1. TaSiAs (space group P4/nmm, #129): r2SCAN resistivity ρ at 300 K 42.0 μΩ·cm [experimental value: TaSiAs (P4/nmm): resistivity 154 μΩ cm (nanostructure, 255 nm, 300 K, four-terminal resistance)]
2. Ca2Mn2O7 (space group P-1, #2): r2SCAN+U and HSE06 frequency of the most intense IR-active phonon 759 cm⁻¹, intensity of the strongest infrared line 1138 km/mol, total IR intensity 8531 km/mol, highest infrared-active longitudinal optical mode frequency 951 cm⁻¹
3. FeInCrF6 (space group C2, #5): r2SCAN+U and HSE06 (remark: has imaginary modes) high-frequency dielectric constant ε∞ 2.57, RI 1.60, double refraction 0.012, reflectance R (hν < Eg) 0.054, clamped-ion polarisability 12.1 Å³ per formula unit, highest infrared-active longitudinal optical mode frequency 577 cm⁻¹
4. GaAlN2 (space group P3m1): r2SCAN Frohlich mass (hole) 1.5 m_0, Fröhlich-model mass m* of conduction electrons 0.25 m_0
5. Ba2HfMoO6 (space group I4/mmm, #139): HSE06 high-frequency dielectric constant ε∞ 4.93, RI 2.22, double refraction 0.010, reflectance R (hν < Eg) 0.143, clamped-ion polarisability 19.1 Å³ per formula unit
6. Mg2GaO2(BO3) (space group Pbam, #55): HSE06 high-frequency dielectric constant ε∞ 3.05, RI 1.75, double refraction 0.009, reflectance R (hν < Eg) 0.074, clamped-ion polarisability 8.14 Å³ per formula unit
7. RbBaPS4 (space group Pnma): r2SCAN+rVV10 and r2SCAN frequency of the most intense IR-active phonon 555 cm⁻¹, intensity of the strongest infrared line 486 km/mol, total IR intensity 1743 km/mol, highest infrared-active longitudinal optical mode frequency 589 cm⁻¹
8. SrCaAgBi (space group F-43m): r2SCAN+rVV10 (remark: without LO-TO splitting) highest-frequency Γ mode without LO–TO splitting 147 cm⁻¹
9. CaPt3P (space group P4/nmm, #129): r2SCAN (remark: without LO-TO splitting) highest-frequency Γ mode without LO–TO splitting 466 cm⁻¹
10. vesignieite (BaCu3V2O8(OH)2) (space group C2/m, #12): r2SCAN and HSE06 (remark: has imaginary modes) high-frequency dielectric constant ε∞ 3.88, RI 1.97, double refraction 0.060, reflectance R (hν < Eg) 0.107, clamped-ion polarisability 24.5 Å³ per formula unit, highest infrared-active longitudinal optical mode frequency 2850 cm⁻¹ [experimental value: BaCu3V2O8(OH)2 (vesignieite): refractive index 2.04 (single crystal, at 589 nm, least principal value)]
11. SrCu(TeO3)2 (space group C2/c, #15), at 300 K: r2SCAN cubic anharmonicity of the forces at classical thermal amplitudes as a percentage of the harmonic term 17, Γ_4ph as a percentage of Γ_total for heat-carrying phonons 9, tunnelling contribution as a percentage of thermal conductivity 12
12. Ca2InN (space group Cmcm, #63): r2SCAN electron-phonon interaction constant λel-ph 0.86, Σλ_ν/λ for the three lowest phonon branches (ν = 1–3) 79 %, superconducting transition temperature 2.9 K, anisotropic superconducting transition temperature 3.9 K, Tc^McMillan 3.1 K, Tc^AD 3.3 K [experimental value: superconducting temperature 0.6 K (from the heat capacity's jump, on a polycrystal)]